First-principles data

DFT (PBE) run on Al2PbGeI2, In substituting for Ge in a sheet, 1 in 4 finished: lattice constant a = 4.095 Å, height between the outermost atoms = 8.877 Å, mean distance from the doped site to its 6 nearest neighbours = 3.004 Å, change in area per atom = 1.238 %
DFT (PBEsol) run on Cu2SSe (P3m1) finished: lattice constant a = 3.796 Å, lattice constant c = 16.82 Å
DFT (PBE) run on InAl2PAs2 (Imm2) finished: lattice constant a = 4.089 Å, lattice constant b = 4.108 Å, lattice constant c = 17.42 Å, density = 3.967 g/cm³, mean distance to the nearest neighbour = 2.476 Å, shortest distance between two atoms = 2.418 Å
DFT (PBE) run on ordered In0.5Ga0.5Se, 2D sheet finished: lattice constant a = 3.945 Å, height between the outermost atoms = 5.127 Å
DFT (PBEsol) run on Ti2CN (R-3m) finished: lattice constant a = 3.002 Å, lattice constant c = 14.74 Å, density = 5.272 g/cm³, mean distance to the nearest neighbour = 2.122 Å, shortest distance between two atoms = 2.120 Å
DFT (PBEsol) run on magnesium aluminum boride (Mg2AlB6) (Cmmm) finished: lattice constant a = 3.042 Å, lattice constant b = 5.266 Å, lattice constant c = 10.20 Å, density = 2.855 g/cm³, mean distance to the nearest neighbour = 1.976 Å, mean distance from Al to its 12 nearest neighbours = 2.354 Å
rVV10 run on ordered Sn0.5Ge0.5Se (Pmc21) finished: lattice constant a = 4.081 Å, lattice constant b = 4.578 Å, lattice constant c = 11.53 Å
DFT (PBEsol) run on A15 V3Au (Pm-3n) finished: lattice constant a = 4.805 Å [observed: a = 4.88 Å (A15)]
DFT-LDA run on barium tin germanide (BaSnGe2) (Cmcm) finished: lattice constant a = 6.953 Å, lattice constant b = 11.72 Å, lattice constant c = 5.051 Å, density = 6.475 g/cm³, mean distance to the nearest neighbour = 2.870 Å, shortest distance between two atoms = 2.639 Å
DFT (PBE) run on tungsten aluminum nitride (W2AlN) (P63/mmc), C_N, substituted fraction x = 1/8 finished: lattice constant a = 2.844 Å, lattice constant c = 14.84 Å, mean distance from the doped site to its 6 nearest neighbours = 2.171 Å, change in volume per atom = 0.214 %
DFT (PBE) run on Zr2Au3In3 (P-4m2) finished: lattice constant a = 4.307 Å, lattice constant c = 8.850 Å, density = 11.30 g/cm³, mean distance to the nearest neighbour = 3.042 Å, mean distance from Zr to its 12 nearest neighbours = 3.074 Å
DFT (PBE) run on Ga6PNAs3Sb (P1), Si_As (site 3 of 3), substituted fraction x = 1/12 finished: lattice constant a = 3.919 Å, lattice constant b = 7.949 Å, lattice constant c = 8.818 Å, mean distance from the doped site to its 4 nearest neighbours = 2.378 Å, change in volume per atom = -0.333 %
DFT (PBEsol) run on CdSnSb2 (R3m) finished: lattice constant a = 4.622 Å, lattice constant c = 22.29 Å
PBE+D3(BJ) run on Sb2S3 (R-3m), under -0.5% of biaxial strain in the (0001) plane finished: lattice constant a = 3.859 Å, lattice constant c = 27.32 Å
DFT (PBEsol) run on GeSSe (C2), Si_Ge, substituted fraction x = 1/12 finished: lattice constant a = 10.84 Å, lattice constant b = 5.776 Å, lattice constant c = 5.577 Å, mean distance from the doped site to its 4 nearest neighbours = 2.215 Å, change in volume per atom = -0.436 %
DFT-LDA run on platinum nickel silicide (PtNiSi2) (Pmn21), Co_Ni, substituted fraction x = 1/8 finished: lattice constant a = 3.473 Å, lattice constant b = 5.286 Å, lattice constant c = 5.724 Å, mean distance from the doped site to its 10 nearest neighbours = 2.528 Å, change in volume per atom = -0.283 %
DFT (PBE) run on Ni3RuSi8 (Pm-3m) finished: lattice constant a = 5.492 Å
DFT (PBEsol) run on molybdenum selenide (MoSe2), 2D sheet finished: lattice constant a = 3.267 Å, mean distance to the nearest neighbour = 2.515 Å, height between the outermost atoms = 3.329 Å, mean distance from Se to its 3 nearest neighbours = 2.515 Å
DFT (PBEsol) run on γ-CuI (F-43m) finished: lattice constant a = 5.933 Å, density = 6.058 g/cm³, mean distance to the nearest neighbour = 2.569 Å, mean distance from I to its 4 nearest neighbours = 2.569 Å [observed: a = 6.051 Å (marshite, sphalerite type, 299 K, X-ray diffraction), density = 5.63 g/cm³ (marshite)]
PBE+D3(BJ) run on Sb3TeSe2 (P-3m1), P_Te, substituted fraction x = 1/8 finished: lattice constant a = 4.141 Å, lattice constant c = 22.42 Å, mean distance from the doped site to its 6 nearest neighbours = 2.946 Å, change in volume per atom = -1.253 %
DFT (PBEsol) run on PtNi5 intermetallic (C2/m) finished: lattice constant a = 12.93 Å, lattice constant b = 2.567 Å, lattice constant c = 4.322 Å, density = 11.95 g/cm³, mean distance to the nearest neighbour = 2.454 Å, β of the conventional cell = 108.8 °
DFT (PBE) run on VCoCuAl (P4mm) finished: lattice constant a = 2.751 Å, lattice constant c = 6.542 Å, density = 6.719 g/cm³, mean distance to the nearest neighbour = 2.497 Å, shortest distance between two atoms = 2.471 Å
DFT (PBE) run on TlIn intermetallic (R-3m) finished: lattice constant a = 3.476 Å, lattice constant c = 16.91 Å
DFT (PBE) run on galena (PbS) (Fm-3m) finished: lattice constant a = 6.007 Å, density = 7.330 g/cm³, mean distance to the nearest neighbour = 3.004 Å, shortest distance between two atoms = 3.004 Å [observed: a = 5.914 Å (120 K, diffraction), density = 7.5 g/cm³ (cubic)]